{"compound": "3R-CuCrO2", "method": "BEEF-vdW", "remark": "in its own antiferromagnetic order", "magnetic moment [μB per atom]": 0.00}
{"compound": "Fe3Al2Si3O12", "space_group": "Ia-3d", "method": "AM05", "remark": "in its own antiferromagnetic order", "magnetic moment [μB per atom]": 0.00}
{"compound": "Cr2N", "space_group": "P-31m", "method": "rev-vdW-DF2", "magnetic moment [μB per atom]": 0.00}
{"compound": "Th7Rh3", "space_group": "P63mc", "method": "RPBE", "magnetic moment [μB per atom]": 0.00}
{"compound": "Heusler Ni2MnIn", "experiment": "saturation moment per atom = 1.143 μB (low-temperature magnetization)", "method": "PBEsol", "magnetic moment [μB per atom]": 1.04}
{"compound": "Mn2Al3Si3O11(OH)3", "space_group": "P21/m", "method": "PBE0", "remark": "in its own antiferromagnetic order", "magnetic moment [μB per atom]": 0.00}
{"compound": "L21-Ni2TiAl", "method": "LAK", "remark": "in its own antiferromagnetic order", "magnetic moment [μB per atom]": 0.00}
{"compound": "monoclinic BiMnO3", "space_group": "C2/c", "experiment": "saturation moment per atom = 0.72 μB (monoclinic distorted perovskite, ceramic, 5 K, magnetometry)", "method": "rVV10", "magnetic moment [μB per atom]": 0.80}
{"compound": "Cr5B3", "space_group": "I4/mcm", "method": "BLYP", "magnetic moment [μB per atom]": 0.00}
{"compound": "Ca3Fe2Si3O12", "space_group": "Ia-3d", "method": "PBE", "remark": "in its own antiferromagnetic order", "magnetic moment [μB per atom]": 0.00}
{"compound": "HfAu2", "space_group": "I4/mmm", "method": "vdW-DF2", "magnetic moment [μB per atom]": 0.00}
{"compound": "PbFe12O19", "space_group": "P63/mmc", "experiment": "saturation moment per atom = 0.581 μB (M-type hexaferrite)", "method": "r²SCANh", "magnetic moment [μB per atom]": 0.62}